Task: estimate the r2SCAN result for Zr4HF3 (space group I-42m).
Answer: crystal density 5.699 g/cm³, average nearest-neighbor distance ⟨d$_{NN}$⟩ 2.044 Å, cell length a 4.982 Å, lattice constant c 9.929 Å, H–neighbour distance averaged over the 4 closest atoms 1.949 Å and F–neighbour distance averaged over the 4 closest atoms 2.234 Å

Task: estimate the r2SCAN result for Zr$_4$Ir$_3$PtGa$_2$Al$_2$ (space group Imm2).
Answer: crystal density 10.62 g/cm³, average nearest-neighbor distance ⟨d$_{NN}$⟩ 2.602 Å, cell length a 4.360 Å, unit-cell parameter b 12.65 Å, lattice constant c 7.542 Å and Pt–neighbour distance averaged over the 11 closest atoms 2.901 Å

Q: What does HSE06 give for Ga$_4$Al$_2$PSb$_2$As$_3$ (space group P1)?
A: The crystal density is 4.731 g/cm³, the average nearest-neighbor distance ⟨d$_{NN}$⟩ is 2.456 Å, the cell length a is 7.075 Å, the unit-cell parameter b is 7.079 Å, the lattice constant c is 7.863 Å and the As–neighbour distance averaged over the 4 closest atoms is 2.473 Å.

Q: What does PBEsol give for Fe$_{10}$Ga$_5$Sn (space group Immm)?
A: The crystal density is 8.678 g/cm³, the average nearest-neighbor distance ⟨d$_{NN}$⟩ is 2.501 Å, the cell length a is 7.129 Å, the unit-cell parameter b is 7.338 Å, the lattice constant c is 7.505 Å and the Ga–neighbour distance averaged over the 12 closest atoms is 2.593 Å.

Q: What does HSE06 give for Ra4Mg4SbP3H4 (space group P3m1)?
A: The crystal density is 5.338 g/cm³, the average nearest-neighbor distance ⟨d$_{NN}$⟩ is 2.282 Å, the cell length a is 9.074 Å, the lattice constant c is 5.322 Å, the P–neighbour distance averaged over the 3 closest atoms is 2.606 Å and the Sb–neighbour distance averaged over the 3 closest atoms is 2.814 Å.

Q: What does HSE06 give for La$_2$ScAlO$_6$ (space group R-3)?
A: The crystal density is 6.162 g/cm³, the average nearest-neighbor distance ⟨d$_{NN}$⟩ is 2.029 Å, the cell length a is 5.569 Å, the lattice constant c is 13.42 Å, the Al–neighbour distance averaged over the 6 closest atoms is 1.914 Å and the Sc–neighbour distance averaged over the 6 closest atoms is 2.076 Å.

Task: estimate the r2SCAN result for RbKMn$_2$Cl$_6$ (space group Cmmm).
Answer: crystal density 2.936 g/cm³, average nearest-neighbor distance ⟨d$_{NN}$⟩ 2.680 Å, cell length a 9.922 Å, unit-cell parameter b 9.994 Å, lattice constant c 5.101 Å and K–neighbour distance averaged over the 8 closest atoms 3.402 Å

Q: What does HSE06 give for Ba3CaLa2Nb2O12 (space group Pm)?
A: The crystal density is 5.904 g/cm³, the average nearest-neighbor distance ⟨d$_{NN}$⟩ is 2.146 Å, the cell length a is 6.064 Å, the unit-cell parameter b is 6.038 Å, the lattice constant c is 8.510 Å and the lattice parameter β (conventional cell) is 91.42 °.

Task: estimate the HSE06 result for YScVAsO$_8$ (space group I-4m2).
Answer: crystal density 4.309 g/cm³, average nearest-neighbor distance ⟨d$_{NN}$⟩ 1.783 Å, cell length a 6.952 Å, lattice constant c 6.183 Å, Y–neighbour distance averaged over the 8 closest atoms 2.325 Å and Sc–neighbour distance averaged over the 8 closest atoms 2.280 Å

Task: estimate the r2SCAN result for Sr2IrCdIn (space group Cm).
Answer: crystal density 6.864 g/cm³, average nearest-neighbor distance ⟨d$_{NN}$⟩ 2.915 Å, cell length a 11.82 Å, unit-cell parameter b 4.390 Å, lattice constant c 12.10 Å and lattice parameter β (conventional cell) 113.6 °

Q: What does r2SCAN+D3(BJ) give for NbWS4 (space group P2/m)?
A: The crystal density is 5.977 g/cm³, the average nearest-neighbor distance ⟨d$_{NN}$⟩ is 2.430 Å, the Nb–neighbour distance averaged over the 6 closest atoms is 2.461 Å and the W–neighbour distance averaged over the 6 closest atoms is 2.424 Å.

Q: What does r2SCAN give for dicalcium nitride hydride (space group Fd-3m)?
A: The crystal density is 2.466 g/cm³, the average nearest-neighbor distance ⟨d$_{NN}$⟩ is 2.467 Å, the cell length a is 10.08 Å and the Ca–neighbour distance averaged over the 6 closest atoms is 2.527 Å.
Experimentally, Ca2NH (Fd-3m) has a = 10.138 Å (293 K, diffraction).